Computed values

tetragonal iron (Fe) in No. 139 / PET-OMat-S (machine-learned potential) (remark: doubtful) / volume: 10.3 Å³/atom [experiment: Fe (Im-3m): volume = 11.77 Å³/atom (300 K, diffraction)]
Ga4PAs2Sb in Amm2, -2% uniaxial strain along [010] / DFT-PBE / energy relative to the unstrained cell: 3.294 meV/atom / uniaxial stress, positive in tension: -2.082 GPa
monoclinic MnFe2 in No. 12 / PET-OMat-S (machine-learned potential) (remark: doubtful) / volume: 11.0 Å³/atom
Tl2As2SnS6 in P-3, -2.4% biaxial strain in the (0001) plane / PET-OMAD-S (machine-learned potential) / volume: 24.4 Å³/atom [experiment: unstrained Tl2As2SnS6 (P-3): volume = 25.17 Å³/atom (diffraction)]
tetragonal ordered Sc0.5In0.5N in No. 123 / DFT (LDA) / lowest optical phonon at the zone centre (negative if imaginary): 149.8 cm⁻¹
orthorhombic BiSbS2I2 in No. 31 / SevenNet-0+D3(BJ) (machine-learned potential) / formation energy: -0.61 eV/atom
Sr2GeReO6 in P-3m1 / DFT-PBEsol (remark: not the ground state; doubtful) / largest spin moment on one atom: 1.214 μB
wurtzite boron nitride, +2% (0001) biaxial strain / DFT-PBE / lowest optical phonon at the zone centre (negative if imaginary): 471.1 cm⁻¹ / mean electronic relative permittivity: 4.588 [experiment: unstrained BN (zincblende, F-43m): electronic permittivity = 4.46 (300 K)]
Hg4S2SeTe in P3m1 / DFT-PBE / formation energy: -0.18 eV/atom
ε-FeSi in P213, -1% biaxial strain in the (111) plane / DFT-PBE / energy relative to the unstrained cell: 3.459 meV/atom / mean in-plane stress, positive in tension: -4.981 GPa
trigonal ordered Cd0.5Hg0.5S0.5Te0.5 in No. 156, uniaxial strain ∥ [0001]: +1%, transverse dimensions constant / Stillinger-Weber (force field) / energy relative to the unstrained cell: 0.763 meV/atom / uniaxial stress, positive in tension: 0.839 GPa
orthorhombic CuSn4 in No. 68, -3% (010) biaxial strain / DFT-r2SCAN (remark: doubtful) / volume: 24.2 Å³/atom
CaSrSn2O6 in P4/mmm / MACE-MPA-0 (machine-learned potential) / elastic constant C44: 70.74 GPa / Poisson's ratio (Hill average): 0.262 / longitudinal speed of sound in a polycrystal: 6.758 km/s / transverse speed of sound in a polycrystal: 3.840 km/s / elastic Debye temperature: 531.6 K
MnNi2Co in P3m1 / MEAM (force field) / lowest optical phonon at the zone centre (negative if imaginary): 101.9 cm⁻¹
cubic Cu4OS in No. 215, ε_[111] = -1%, uniaxial / PBE+D3(BJ) / theoretical smallest direct gap: 1.112 eV
cubic V3Mn3C in No. 227 / DFT-PBE / largest spin moment on one atom: 1.120 μB